DFT results

| compound | space group | case | functional | remark | result | observed |
|---|---|---|---|---|---|---|
| hexagonal SrCuBi | P6_3/mmc, #194 | - | r2SCAN | - | modulus of rigidity 32 GPa; Young's modulus of elasticity 78 GPa | - |
| tetragonal NaAlTe2 (100) surface | I4/mcm, #140 | - | r2SCAN+rVV10 | - | surface energy γ 0.26 J/m² | - |
| cubic ScCo2Al | Fm-3m, #225 | - | r2SCAN | - | ρ 5.99 g/cm3; E_compound − E_competing phases 4 meV atom⁻¹; E_coh per atom 4.69 eV atom⁻¹; electronic DOS g(E_F) 0.30 per eV per atom | - |
| triclinic Fe9O10 | P-1, #2 | - | r2SCAN+U | - | formation energy from the elements -1.47 eV atom⁻¹ | - |
| orthorhombic KNa2BO3 | Pmmn, #59 | - | r2SCAN | - | theoretical energy gap 3.64 eV | - |
| AlSiTe | R-3m | - | AFQMC on cohesion (against r2SCAN) | - | AFQMC correction to the cohesive energy 0.09 eV atom⁻¹ | - |
| trigonal Bi2Mg4O9 | P-3c1, #165 | - | r2SCAN | - | magnetic moment per atom 0.00 μB per atom | - |
| orthorhombic MgAlH5 | C222_1, #20 | - | r2SCAN | - | theoretical energy gap 3.92 eV | - |
| hexagonal TiS (11-20) surface | P-6m2, #187 | - | r2SCAN | - | work function φ 3.63 eV | - |
| tetragonal LaCr2Si2C | P4/mmm, #123 | - | PBEsol | - | theoretical energy gap 0.00 eV | - |
| Pt2Si | I4/mmm | (101) surface | r2SCAN | - | work function φ 4.96 eV | Pt2Si (I4/mmm): work function = 5.6 eV (approximate mid-value of reported values) |
| beta-VTeO4 | P21/c | - | HSE06 | - | theoretical energy gap 3.49 eV | - |
| orthorhombic FeAlTiO5 | Cmc2_1, #36 | - | r2SCAN+U | - | modulus of rigidity 87 GPa; Young's modulus of elasticity 229 GPa | - |
| half-Heusler ZrNiPb (100) surface | - | spin-unpolarized | r2SCAN | may be polar | surface energy γ 1.81 J/m² | - |
| orthorhombic GaAsSe3 | Cmc2_1, #36 | - | G0W0 from r2SCAN (with r2SCAN's spin-orbit coupling added) | - | theoretical direct QP gap (G₀W₀+SOC) 1.47 eV; theoretical minimum direct gap minus fundamental gap from G0W0 with spin-orbit coupling 0.70 eV | - |
| rhombohedral BeGaPSe | R3m, #160 | - | r2SCAN | - | bulk elastic modulus 81 GPa | - |
| orthorhombic Rb2Cu2Cl5 | Pnma, #62 | - | HSE06 | - | theoretical energy gap 0.50 eV | - |
| rocksalt HfN | - | - | r2SCAN | - | atomic volume 11.6 A^3/atom | volume = 11.53 Å³/atom (diffraction) |
| orthorhombic MnFeP | Pnma | - | r2SCAN | - | bulk elastic modulus 188 GPa | - |
| Fe2Pt | Fd-3m | (211) surface | r2SCAN | - | work function φ 4.25 eV | - |
| tetragonal YPt2Zn4 | P4_2/mnm, #136 | - | r2SCAN | - | bulk elastic modulus 122 GPa | - |
| monoclinic Ag2ZnMnO4 | P2/c, #13 | - | r2SCAN+U | - | bulk elastic modulus 145 GPa | - |
| hexagonal LiMnO4·3H2O (10-12) surface | P6_3mc, #186 | spin-unpolarized | r2SCAN | - | surface energy γ 0.25 J/m² | - |
| Mn3(AsO4)2 | P21/c | - | derived from the RPA on the spins' coupling (on r2SCAN+U's orbitals) | - | absolute RPA energy difference between the ferromagnetic state and the lowest-energy competing magnetic order 8 meV per magnetic atom | - |
| Ba5Ru2O9(O2) | C2/c | - | HSE06 | - | theoretical energy gap 2.71 eV | - |
| orthorhombic Mg3(BO3)2 | Pnnm, #58 | - | the RPA on formation and cohesion (on r2SCAN's orbitals) | - | cohesive energy in the random-phase approximation 5.68 eV atom⁻¹; RPA energy of formation ΔE_f -2.95 eV atom⁻¹ | - |
| triclinic PdSe2I6 (100) surface | P-1, #2 | - | r2SCAN+rVV10 | - | surface energy γ 0.15 J/m² | - |
| monoclinic Zr2Mo2C3 (001) surface | C2/m, #12 | - | r2SCAN | - | work function φ 4.00 eV | - |
| tetragonal ordered Ge0.25Si0.75 | P-4m2, #115 | - | HSE06 | - | magnetic moment per atom 0.00 μB per atom | - |
| orthorhombic KOH | Cmc2_1, #36 | - | r2SCAN+rVV10 | - | magnetic moment per atom 0.00 μB per atom | - |
| SC16 GaAs | - | - | r2SCAN | - | magnetic moment per atom 0.00 μB per atom | - |
| monoclinic Li3SbO4 | P2/c, #13 | - | HSE06 | - | theoretical E_g (direct) 5.25 eV | - |